Simulation summary

InGa2N3 [P3m1], +3% isotropic strain within the (0001) plane by GGA-PBEsol -> calculated band gap 0.4 eV
WS2 [R-3m] by GGA-PBE -> calculated band gap 0.0 eV; vs expt.: WS2 (phase not stated): band gap = 1.4 eV (bulk)
ordered Mg0.75Zn0.25O [Pm-3m] by GGA-PBEsol -> Poisson's ratio (Hill average) 0.228, longitudinal speed of sound in a polycrystal 8.439 km/s, transverse speed of sound in a polycrystal 5.008 km/s, elastic Debye temperature 781.1 K
AlV3O6 [R3], +1.2% strain applied along the [0001] axis by GGA-PBE -> volume 10 Å³ per atom
GaAs by Tersoff (force field) -> volume 23 Å³ per atom; vs expt.: volume = 22.59 Å³/atom (diffraction)
NaLiY2S4 [P-1], C2/m-ordered by MACE-MPA-0+D3(BJ) (machine-learned potential) -> volume 21 Å³ per atom
Cr2SeTe [P3m1] by GGA-PBE (remark: not the ground state) -> formation energy -0.1 eV per atom
SnGeSb4Te8, 2D sheet by rev-vdW-DF2 -> ionization energy 4.8 eV
WSSe, 2D sheet, in-plane strain: +1.2%, biaxial by WC (remark: doubtful) -> electron affinity 4.2 eV
cubic perovskite BaRuO3 [Pm-3m], at 8 GPa by GGA-PBEsol -> lattice constant a 3.919 Å, density 7.899 g/cm³, mean distance to the nearest neighbour 2.122 Å, shortest distance from Ru to its first shell of neighbours 1.960 Å, longest distance from Ru to its first shell of neighbours 1.960 Å, change in volume -3.860 %; vs expt.: BaRuO3 (Pm-3m) at ambient pressure: a = 4.006 Å (powder X-ray diffraction)
LiAlSe2 [R-3m] by PET-OMat-S (machine-learned potential) -> shear modulus (Hill average) 28.79 GPa, Young's modulus (Hill average) 71.92 GPa, elastic constant C11 118.6 GPa, elastic constant C12 34.27 GPa, elastic constant C13 18.20 GPa, elastic constant C33 70.42 GPa
ordered Sc0.5Al0.5N [C2/m], ε_biax = +1.6% in the (010) plane, all other strains zero by GGA-PBE -> hole mass (harmonic mean over directions) 0.415 m_e, energy relative to the unstrained cell 7.770 meV/atom, mean in-plane stress, positive in tension 7.728 GPa
YHfRu2 [P4/mmm] by GGA-PBEsol -> density of states within about 0.2 eV of the Fermi level 0.422 states/eV per atom, mean Fermi velocity 6.703 10⁵ m/s
Si3H, 2D sheet, in-plane strain: -2%, biaxial by LDA -> energy relative to the unstrained cell 9.493 meV/atom, mean in-plane stress, positive in tension -4.740 N/m
Na2BiVO6 [R3] by MACE-MPA-0 (machine-learned potential) -> shear modulus (Hill average) 29.10 GPa, Young's modulus (Hill average) 78.25 GPa, elastic constant C11 156.2 GPa, elastic constant C12 72.75 GPa, elastic constant C13 50.09 GPa, elastic constant C33 113.2 GPa
InAlNSb [R3m] by rSCAN -> calculated band gap 0.0 eV